Simulation summary

Calculations on MnInAl$_2$ in I4/mmm with PET-OMat-S (machine-learned potential) (remark: without LO-TO splitting) yield a maximum zone-center phonon frequency (no LO-TO splitting) of 305 cm^-1. Calculations on CaCdZn$_2$Se$_4$ in Pmm2 with PET-OMat-S (machine-learned potential) (remark: without LO-TO splitting) yield a maximum zone-center phonon frequency (no LO-TO splitting) of 259 cm^-1. Calculations on MoPt3 in Pmmn (+1.6% biaxial strain in the (100) plane) with r²SCAN (remark: without LO-TO splitting) yield a maximum zone-center phonon frequency (no LO-TO splitting) of 197 cm^-1. With HISS, we obtain for Cu$_2$AlBS$_4$ in I$\bar{4}$ (+1.6% (001) biaxial strain, out-of-plane dimension fixed) (remark: without LO-TO splitting) a maximum zone-center phonon frequency (no LO-TO splitting) of 643 cm^-1. Calculations on PbSnSe$_2$ in P4/mmm (under biaxial strain of -0.8% in the (001) plane) with r²SCAN (remark: without LO-TO splitting) yield a maximum zone-center phonon frequency (no LO-TO splitting) of 90 cm^-1. With PET-OMat-S (machine-learned potential), we obtain for Mg$_2$InN in R$\bar{3}$m (remark: without LO-TO splitting) a maximum zone-center phonon frequency (no LO-TO splitting) of 474 cm^-1. With MACE-MPA-0 (machine-learned potential), we obtain for Sr3ZnMg3Si2 in P-62m (remark: without LO-TO splitting) a maximum zone-center phonon frequency (no LO-TO splitting) of 215 cm^-1. Calculations on CuScSe2 in I-42d with PBEsol (remark: without LO-TO splitting) yield a maximum zone-center phonon frequency (no LO-TO splitting) of 282 cm^-1. When CrSi2 (P6222) is measured, the highest zone-centre phonon is 456 cm⁻¹ (the highest Raman-active mode, at 295 K, by Raman spectroscopy, on a single crystal). Calculations on C40 CrSi$_2$ ([11$\bar{2}$0] axis strained uniaxially by +4.5%) with HSE06 (remark: without LO-TO splitting) yield a maximum zone-center phonon frequency (no LO-TO splitting) of 509 cm^-1. Calculations on ScZrZnCd in I4/mmm (same cell size and shape as YZrZnCd) with PET-MAD-S 1.6 (machine-learned potential) (remark: without LO-TO splitting) yield a maximum zone-center phonon frequency (no LO-TO splitting) of 202 cm^-1. With PET-OMAD-S (machine-learned potential), we obtain for AgGa3 in P4/mmm (remark: without LO-TO splitting) a maximum zone-center phonon frequency (no LO-TO splitting) of 146 cm^-1. With PET-OMAD-S (machine-learned potential), we obtain for In$_5$As$_2$Sb$_3$ in R3m (under biaxial strain of +0.75% in the (11$\bar{2}$0) plane) (remark: without LO-TO splitting) a maximum zone-center phonon frequency (no LO-TO splitting) of 204 cm^-1. With PBEsol, we obtain for SnSi$_2$Ge$_3$ in P3m1 (remark: without LO-TO splitting) a maximum zone-center phonon frequency (no LO-TO splitting) of 382 cm^-1. With MACE-MPA-0 (machine-learned potential), we obtain for Z-phase TaCrN in P4/nmm (remark: without LO-TO splitting) a maximum zone-center phonon frequency (no LO-TO splitting) of 406 cm^-1. Calculations on Pb$_2$MgSnTe$_4$ in P2/m with PBEsol (remark: without LO-TO splitting) yield a maximum zone-center phonon frequency (no LO-TO splitting) of 166 cm^-1. With r2SCAN+D3(BJ), we obtain for TaNbPt2S6Se2 in Cm (-4.5% biaxial strain in the (001) plane, other dimensions held) (remark: without LO-TO splitting) a maximum zone-center phonon frequency (no LO-TO splitting) of 422 cm^-1. Calculations on MnFe2Al3 in P4/mmm (at 12 GPa) with PBEsol (remark: without LO-TO splitting) yield a maximum zone-center phonon frequency (no LO-TO splitting) of 392 cm^-1. With PBEsol, we obtain for SnSi$_7$ in P$\bar{4}$m2 (remark: without LO-TO splitting) a maximum zone-center phonon frequency (no LO-TO splitting) of 485 cm^-1. With r²SCAN, we obtain for Be$_2$SeTe in I$\bar{4}$2d (under biaxial strain of +1.5% in the (100) plane) (remark: without LO-TO splitting) a maximum zone-center phonon frequency (no LO-TO splitting) of 559 cm^-1. With PET-OMAD-S (machine-learned potential), we obtain for Ag$_5$Pd in P$\bar{6}$2m (same cell size and shape as Ag$_5$In) (remark: without LO-TO splitting) a maximum zone-center phonon frequency (no LO-TO splitting) of 157 cm^-1. Calculations on Ti$_2$Hf$_5$C$_7$ in R3m with PBEsol (remark: without LO-TO splitting) yield a maximum zone-center phonon frequency (no LO-TO splitting) of 726 cm^-1. Calculations on YTeBr in Pmmn with r2SCAN+D3(BJ) (remark: without LO-TO splitting) yield a maximum zone-center phonon frequency (no LO-TO splitting) of 199 cm^-1. With HSE06, we obtain for TiCuZnSn in Pmmm (remark: without LO-TO splitting) a maximum zone-center phonon frequency (no LO-TO splitting) of 284 cm^-1. With PBEsol, we obtain for FrCsAg2Te2 in P-3m1 (remark: without LO-TO splitting) a maximum zone-center phonon frequency (no LO-TO splitting) of 138 cm^-1.